First-principles data

Experimentally, SrTiO3 (Pm-3m) has a shear modulus of 115 GPa and a Young's modulus of 285 GPa. When cubic perovskite strontium titanium oxide is calculated with r²SCAN, the shear elastic modulus is 122 GPa and the modulus of elasticity is 302 GPa.
We ran Boltzmann equation in r²SCAN+U on fingerite (Cu$_{11}$V$_6$O$_{26}$) and found that its off-diagonal share of the phonon thermal conductivity at room temperature in an r2SCAN+U BTE calculation is 32.90 % and its r2SCAN+U average phonon linewidth-to-frequency ratio at room temperature is 3.9 %.
We ran Boltzmann equation in the hybrid HSE06 on Mg4CdS5 (space group I-4m2) and found that its off-diagonal fraction κ$_{OD}$/κ$_L$ at room temperature from phonon Boltzmann transport at the HSE06 level is 1.18 %, its lattice thermal conductivity anisotropy ratio κ$_{max}$/κ$_{min}$ at room temperature (BTE, HSE06) is 2.49, its HSE06-BTE phonon thermal conductivity at room temperature, minimised over all directions is 6.30 W/(m·K), its mean relative phonon linewidth at room temperature (HSE06) is 0.9 % and its average lattice thermal conductivity at room temperature from the Boltzmann transport equation (HSE06) is 12.58 W/(m·K).
We ran r²SCAN+U on a (010)-oriented surface of Cr$_2$TiO$_5$ (space group Cmcm) and found that its specific surface energy is 1.23 J/m2.
When Au$_2$SbS$_2$ (space group C2/m) is calculated with HSE06, with r²SCAN's spin-orbit correction, the calculated energy gap of the photodiode's absorbing layer is 1.41 eV.
When Ba2ZnTeO6 (space group Fm-3m) is calculated with r²SCAN0, the total magnetic moment per atom is 0.00 μB/atom.
In experiments on Sr2Mg(BO3)2 (C2/m), the optical gap is 7.21 eV (single crystal, UV cut-off edge in transmission). We ran HSE06+D3 on Sr$_2$Mg(BO$_3$)$_2$ (space group C2/m) and found that its calculated E$_g$ is 6.67 eV.
When CuGe$_2$As$_3$ (space group Cc) is calculated with r²SCAN, the total magnetic moment per atom is 0.00 μB/atom.
We ran r²SCAN on a (21-30)-oriented surface of 10H-zinc(II) sulfide and found that its specific surface energy is 0.63 J/m2.
We ran r²SCAN on CoGeS (space group Pbca) and found that its density ρ is 6.38 g/cm^3, its decomposition energy (negative if stable) is 71 meV atom⁻¹ and its atomisation energy per atom is 4.16 eV/atom.
We ran HSE on Ag2HgSnTeSe3 (space group Cm) and found that its calculated E$_g$ (direct) is 0.26 eV.
We ran r²SCAN on Ba$_3$Lu$_4$O$_9$ (space group R3) and found that its piezoelectric d coefficient for hydrostatic loading is 2.7 pC/N, its algebraically smallest principal piezoelectric strain constant under a polar-axis field is 0.2 pC/N, its maximum shear-mode piezoelectric charge coefficient is 4.6 pC/N and its k²_max (thickness-shear mode) is 0.6 %.
When Sr$_3$GeO$_5$ (space group I4cm) is calculated with HSE, the atomic volume is 14.9 A^3/atom.
We ran strained cells' levels (r²SCAN, without spin-orbit coupling) on Ba4Cu2O7 (space group C2/m) (temperature: 900, bands: hse06, carriers: electrons, doping: 19) and found that its conduction-band deformation potential is 0.9 eV.
We ran r²SCAN on Lu$_2$Co$_3$B$_6$ (space group Cmmm) and found that its atomic volume is 10.0 A^3/atom.
When La$_2$MgNiO$_6$ (space group R-3) is calculated with HSE, the κ$_L$ along a at room temperature (HSE06, BTE) is 2.48 W/(m·K), the BTE-calculated LTC along the b axis at room temperature using HSE06 is 2.48 W/(m·K), the lattice part of the thermal conductivity parallel to c at room temperature (Boltzmann transport theory, HSE06 hybrid DFT) is 3.05 W/(m·K), the MFP below which phonons contribute 50% of κ$_{lat}$ at room temperature (HSE06, BTE) is 2.7 nm, the κ$_L$,avg (300 K, isotopically pure, BTE, HSE06) is 2.70 W/(m·K) and the HSE06-BTE ratio of four-phonon to total scattering for heat-conducting modes at room temperature is 16.8 %.
When wolframite indium tantalate (gap: HSE06, wavelength: 589, thickness: 500) is calculated with r²SCAN with independent particles and HSE06's gap, where absorption reaches 1 per μm (remark: by direct transitions alone, 0.21 eV above the indirect gap), the photon energy at which the absorption coefficient reaches 1 μm⁻¹ is 5.52 eV.
We ran HSE on SmScSe$_3$ (space group Cmcm) (remark: 4f moments left out) and found that its total magnetic moment per atom is 0.00 μB/atom.
We ran r²SCAN+rVV10 on ordered SrSe$_{0.5}$S$_{0.5}$ (space group R-3m) and found that its density ρ is 4.13 g/cm^3, its decomposition energy (negative if stable) is 6 meV atom⁻¹ and its atomisation energy per atom is 4.85 eV/atom.
We ran HSE on Cd$_2$ZnO$_3$ (space group Imm2) and found that its calculated E$_g$ is 1.27 eV.
When chalcopyrite silver aluminium telluride is calculated with an optimally tuned hybrid (PBE-based), the optimally tuned short-range exact-exchange fraction is 34.7 % and the spatial spread of the Wannier orbital on which the hybrid functional is tuned is 3.10 Å².
We ran r²SCAN, intrinsic part, bands filled at 300 K on Nb$_2$CAs MAX phase (space group P6$_3$/mmc) and found that its unconventional spin Hall conductivity (r²SCAN, spin polarisation along the spin flow) is 5 ħ/e S/cm and its intrinsic spin Hall conductivity calculated with r²SCAN is -52 ħ/e S/cm.
When Mn$_5$Co$_3$ (space group Cmmm) is calculated with r²SCAN+rVV10, the site magnetic moment (max.) is 3.33 Bohr magnetons, the saturation magnetization is 1.69 T and the absolute spin polarisation at the Fermi level is 87 %.
When Mg$_2$HfZr$_2$ (space group I4/mmm) is calculated with r²SCAN, from the Fermi surface, the direction-averaged plasma frequency is 3.86 eV.
When Ti$_4$CN$_3$ (space group R-3m) is calculated with GGA-PBEsol, the electron-phonon-coupling-weighted log-average phonon energy is 39.2 meV, the clean-limit London penetration depth is 38 nm, the clean-limit coherence length is 140 nm, the Fermi-surface variation of the superconducting energy gap Δ is 47 % and the twice the first moment of the Eliashberg function α²F(ω) is 1189 meV².
We ran vdW-DF-cx on HfGeTe (space group P4/nmm) and found that its E$_{form}$ is -0.74 eV/atom.
In the lab, SiSe2 (Ibam) shows a formation enthalpy of -180 kJ/mol (298 K, thermochemical tables). We ran r²SCAN+rVV10 on silicon diselenide (space group P2$_1$/c) and found that its E$_{form}$ is -0.50 eV/atom.
We ran HSE on Cu$_2$HgGeSeS$_3$ (space group Cm) and found that its calculated E$_g$ is 0.98 eV.
We ran r²SCAN, of the electrons alone, at long wavelengths on defect chalcopyrite zinc gallium telluride and found that its refractive index anisotropy (Δn) is 0.024 and its real part of the refractive index is 3.012.
We ran HSE on HfTeO$_5$ (space group C2/c) and found that its calculated E$_g$ (direct) is 4.21 eV, its density ρ is 7.37 g/cm^3 and its decomposition energy (negative if stable) is -38 meV atom⁻¹.
When a (11-26)-oriented surface of BaCu$_4$As$_2$ (space group R-3m) is calculated with r²SCAN+rVV10, the specific surface energy is 0.96 J/m2.
We ran r²SCAN on CaAu$_4$Si$_2$ (space group Cmmm) and found that its shear elastic modulus is 26 GPa and its modulus of elasticity is 72 GPa.